formula, symmetry, case, theory, remark, result, measured
AlCuSTe, I212121, "N dopant on a S site (NS), 1 in every 8 substituted", GGA-PBEsol, -, computed widest gap near the Fermi level 0.663 eV; computed gap between filled and empty levels 0.000 eV, -
Sr2GeSe4, Ama2, "Bi dopant on a Se site (BiSe) (3-fold site), 1 in every 16 substituted", GGA-PBEsol, doubtful, computed widest gap near the Fermi level 0.380 eV, undoped Sr2GeSe4 (Ama2): band gap 2.0 eV (optical)
Al3Co2Mn, P4/mmm, "neutral vacancy on the Al sublattice (VAl) (14-fold site), simulation box of 24 atoms", r²SCAN, -, density of states within about 0.4 eV of the Fermi level 0.424 states/eV per atom; spin polarisation near the Fermi level -24.29 %; net spin moment of the cell 9.864 μB; largest spin moment on one atom 2.874 μB, -
Th2Pd2In, P4/mbm, -, r²SCAN, -, density of states within about 0.4 eV of the Fermi level 0.658 states/eV per atom, -
Co8Nb3Ta5, Cm, -, GGA-PBEsol, -, computed band gap 0.00 eV, -
CoLa2Si, R3m, -, GGA-PBEsol, without LO-TO splitting, highest zone-center phonon 345 cm⁻¹, -
Rh5Si3, Pbam, -, r²SCAN, -, lattice constant a 5.346 Å; lattice constant b 10.22 Å; lattice constant c 3.868 Å; density 9.411 g/cm³; mean distance to the nearest neighbour 2.364 Å; mean distance from Si to its 6 nearest neighbours 2.427 Å, "a = 5.32, b = 10.13, c = 3.9 Å (X-ray diffraction, on the paper's own axes), density 9.562 g/cm³ (X-ray)"
Ta3LaO9, Pnma, -, optB88-vdW, -, computed widest gap near the Fermi level 2.775 eV; computed gap between filled and empty levels 2.775 eV, Ta3LaO9 (perovskite): band gap 3.87 eV
SnCdS2, P4/mmm, -, MN15-L, -, density of states within about 0.4 eV of the Fermi level 0.135 states/eV per atom, -
In3Al2As3Sb2, Imm2, -, r²SCAN, -, computed smallest direct gap 0.586 eV, -
AlIn5As6(10-10), P31m, 6.4 Å slab, GGA-PBEsol, -, surface energy 0.54 J/m², -
TiLiSi2O6 pyroxene(0 0 1), -, 5.0 Å slab, r²SCAN, -, mean distance to the nearest neighbour 1.669 Å; distance between the film's outermost nuclei 4.051 Å; shortest distance between two atoms 1.559 Å, -
Bi4Sc4Te3Se, I4mm, -, r²SCAN, -, formation energy -0.87 eV per atom, -
Sr3BaS4, Cmmm, -, r2SCAN0, -, computed widest gap near the Fermi level 4.253 eV; computed gap between filled and empty levels 4.253 eV, -
BaWO4, C2/c, "Ge substituting for O, 1 in 16", HSE06, "doubtful: the cells may differ in a second way, such as a distortion that only some of them made, so their differences needn't come from the stated change", lattice constant c 13.67 Å; mean distance from the doped site to its nearest neighbour 2.055 Å; change in volume per atom 6.459 %, -
RbK5P2, P3m1, "(11-20) surface, 5.7 Å film", GGA-PBEsol, -, ionization energy 1.93 eV, -
Zn6CuHf2, P-3m1, -, r2SCAN+D3(BJ)-ATM+SOC, -, density of states within about 0.2 eV of the Fermi level 0.571 states/eV per atom, -
PuSb, Fm-3m, -, GGA-PBEsol, -, lattice constant a 6.156 Å; density 10.42 g/cm³; mean distance to the nearest neighbour 3.078 Å; mean distance from Sb to its 6 nearest neighbours 3.078 Å, "a = 6.24 Å, density 9.86 g/cm³ (fcc)"
ZnLa2BaS5, I4/mcm, "Y dopant on a La site (YLa), 1 in every 8 substituted", HSE06, -, computed widest gap near the Fermi level 2.268 eV; computed gap between filled and empty levels 2.268 eV, -
Sc6P2S3O, P-1, "Sb substituting for P, 1 in 6", PET-MAD-S 1.6 (machine-learned potential), -, substitution energy 2.38 eV, -
Ir2Sr2O7, Fd-3m, "neutral vacancy on the Ir sublattice (VIr), supercell size: 44 atoms, reference: pure elements", GGA-PBEsol, -, formation energy 5.09 eV, -
ZnAl2Te4, P-42m, "Ni substituting for Al, 1 in 8", GGA-PBEsol, "doubtful: the moment doesn't fit the electron count, so bands are partly filled on this k-mesh", net spin moment of the cell 1.897 μB; largest spin moment on one atom 0.843 μB, -
BaIr2, P4332, "(001) surface, 5.0 Å film", SevenNet-l3i5 (machine-learned potential), -, surface energy 1.33 J/m², -
Sn9Y2Mg, P4/mmm, "neutral interstitial H atom (H_i), simulation box of 24 atoms", HSE06, -, density of states within about 0.4 eV of the Fermi level 0.411 states/eV per atom, -
In3AuTi4, P4/mmm, "Zn dopant on an In site (ZnIn) (site 2 of 2), 1 in every 12 substituted", GGA-PBEsol, -, density of states within about 0.4 eV of the Fermi level 0.959 states/eV per atom, -
Ag4Au(1 1 0), I4/mmm, 8.1 Å slab, EAM (force field), -, surface energy 0.99 J/m², -
FeSi, -, "(110) film, ≈14 Å thick, Fe → Mn substitution at the outermost Fe sites", TASK, -, density of states within about 0.2 eV of the Fermi level 0.143 states/eV per atom; spin polarisation near the Fermi level -18.88 %; largest spin moment on one atom 3.010 μB, -
Zr3NbC2N2, R-3m, "(11-20) surface, 4.8 Å film", HSE12, -, work function 2.97 eV, -
Ni3La4Sb8, P-4m2, -, GGA-PBEsol, -, formation energy -0.82 eV per atom, -
Sr12Ag3Pt, R-3, -, r²SCAN, -, volume 46.4 Å³ per atom, -
CdPb5S6, C2/m, -, EV93, doubtful, electron effective mass 0.26 electron masses, -
RuTi3, Cmcm, -, GGA-PBEsol, -, volume 15.2 Å³ per atom, -